PbHfO3 (R-3c)
functional: DFT (r2SCAN)
computed minimum direct energy gap: 3.20 eV
observed: PbHfO3 (perovskite, Pbam): band gap = 3.4 eV (optical measurement)

Ni5Al2O8 (C2/m)
functional: r2SCAN+U
computed minimum direct energy gap: 3.14 eV

CuMgHgAlTe4 (I-4)
functional: hybrid DFT (HSE06)
computed minimum direct energy gap: 1.67 eV
computed band gap with SOC: 1.44 eV

CsCa2Cl5 (Cmmm)
functional: hybrid DFT (HSE06)
computed minimum direct energy gap: 6.59 eV

RbPaF6 (Cmme)
functional: r2SCAN+rVV10
computed minimum direct energy gap: 4.69 eV

CaCd2P2 (P-3m1)
functional: hybrid DFT (HSE06)
computed minimum direct energy gap: 1.65 eV
computed band gap with SOC: 1.63 eV
observed: band gap = 1.58 eV (powder, photoluminescence)

Ba3In2Te4 (P-3m1)
functional: hybrid DFT (HSE06)
computed minimum direct energy gap: 1.77 eV
computed band gap with SOC: 1.24 eV

ZrSnSeS2 (Pnma)
functional: hybrid DFT (HSE06)
computed minimum direct energy gap: 1.43 eV

LiLa3SiS7 (P6_3)
functional: hybrid DFT (HSE06)
computed minimum direct energy gap: 2.92 eV
D_calc: 4.19 g/cm^3
energy relative to competing phases: -29 meV per atom
observed: density = 4.218 g/cm³ (hexagonal, calculated from lattice parameters)

RbTiO3 (C2/m)
functional: hybrid DFT (HSE06)
computed minimum direct energy gap: 4.87 eV
computed band gap with SOC: 4.81 eV

BYF (BaY2F8) (C2/m)
functional: hybrid DFT (HSE06)
computed minimum direct energy gap: 9.62 eV

Ba5Ta2O9I2 (P63/mmc)
functional: hybrid DFT (HSE06)
computed minimum direct energy gap: 5.29 eV
computed band gap with SOC: 5.29 eV

Nb4FeOs3Sb4 (P-43m)
functional: hybrid DFT (HSE06)
computed minimum direct energy gap: 1.75 eV
computed band gap with SOC: 0.96 eV

FrCdAs (P4/nmm)
functional: r2SCAN+rVV10
computed minimum direct energy gap: 0.55 eV

ZnTaNbO6 (Cm)
functional: hybrid DFT (HSE06)
computed minimum direct energy gap: 4.19 eV

Ta2FeCoSiSb (Pmn2_1)
functional: hybrid DFT (HSE06)
computed minimum direct energy gap: 2.05 eV